Computed values

When Tl4Ga4SSe7 (space group Pm) (+2% biaxial strain in the (001) plane) is calculated with rev-vdW-DF2, the longest distance from S to its first shell of neighbours is 2.629 Å and the strain normal to the (001) plane is -1.657 %. When CoTiO3 (space group R-3) (-3% biaxial strain in the (10-10) plane) is calculated with GGA-PBE, the net magnetic moment is 0.60 μB per atom. When Nb3ReS4Se4 (space group P3m1) (+2% biaxial strain in the (0001) plane, other dimensions held) is calculated with r2SCAN+D3(BJ), the density of states within about 0.4 eV of the Fermi level is 0.637 states/eV per atom, the energy relative to the unstrained cell is 11.36 meV/atom and the mean in-plane stress, positive in tension is 4.424 GPa. When a sheet of AlFeP2S6 is calculated with GGA-PBEsol, the electron affinity is 4.36 eV. As measured, unstrained ThAl2 (P6/mmm) has a volume of 23.13 Å³/atom (diffraction). We ran MACE-MPA-0 (machine-learned potential) on ThAl₂ (space group P6/mmm) (+2.4% uniaxial strain along [0001]) and found that its volume is 23.6 Å³ per atom. We ran PET-OMat-S (machine-learned potential) on FeCo₉ (space group Amm2) (-2% uniaxial strain along [010]) and found that its volume is 10.6 Å³ per atom. We ran AM05 on CaCoNiSb₂ (space group I4̄m2) and found that its net magnetic moment is 0.12 μB per atom. We ran GGA-PBEsol on ordered GaP₀.₅As₀.₅ (space group P3m1) (on the lattice of In2PAs) (remark: doubtful) and found that its elastic constant C44 is 29.11 GPa, its Poisson's ratio (Hill average) is -0.004, its longitudinal speed of sound in a polycrystal is 4.063 km/s, its transverse speed of sound in a polycrystal is 2.879 km/s and its elastic Debye temperature is 310.6 K.